DFT results

| Crystal | Space group | Case | expt. | Functional | Remark | Result |
|---|---|---|---|---|---|---|
| MnCs₂Cl₅Br | I4mm | spins up-up-down | - | HSE06 | - | calculated band gap 2.0 eV |
| BaFeNiP2 | F222 | - | - | r2SCAN | - | magnetic moment 0.0 μB per atom |
| Pt₈Co₂Mn | C2/m | - | - | vdW-DF-cx | - | density of states within about 0.4 eV of the Fermi level 1.156 states/eV per atom; spin polarisation near the Fermi level -16.62 %; largest spin moment on one atom 3.642 μB |
| La2MnAlO6 | R-3 | - | - | PBEsol | without LO-TO splitting | highest zone-center phonon 710 cm⁻¹ |
| TaZrHfSe₆ | P3m1 | +1% biaxial strain in the (0001) plane | - | HSE06+D3(BJ) | - | density of states within about 0.2 eV of the Fermi level 0.239 states/eV per atom |
| In₆NP₄As | P3m1 | - | - | WC | doubtful: it includes the strain energy of another functional's geometry | formation energy -0.1 eV per atom |
| In₃CuCe₄ | P4/mmm | - | - | r2SCAN | - | volume 25 Å³ per atom |
| ordered CdS₀.₂₅Se₀.₅Te₀.₂₅ | P4̄m2 | +1% uniaxial strain along [001], other dimensions held | - | Stillinger-Weber (force field) | - | energy relative to the unstrained cell 0.710 meV/atom; uniaxial stress, positive in tension 0.812 GPa |
| PdTcO₄ | P2₁/c | - | - | r2SCAN | doubtful: a missing or small moment may come from starting with too little spin, or none | formation energy -1.1 eV per atom |
| SrKCO₃F | P6̄m2 | -3% biaxial strain in the (0001) plane | unstrained SrKCO3F (P-6m2): volume = 16.07 Å³/atom (293 K, diffraction) | PET-OMAD-S (machine-learned potential) | - | volume 15 Å³ per atom |
| Na2TcFCl5 | I4mm | - | - | PBEsol | - | lowest optical phonon at the zone centre (negative if imaginary) -67.84 cm⁻¹ |
| Pd₃MnHf₄ | P4/mmm | on the lattice of Ti4MnPd3 | - | PET-OMat-S (machine-learned potential) | - | elastic constant C44 93.27 GPa; Poisson's ratio (Hill average) 0.386; longitudinal speed of sound in a polycrystal 4.911 km/s; transverse speed of sound in a polycrystal 2.116 km/s; elastic Debye temperature 287.8 K |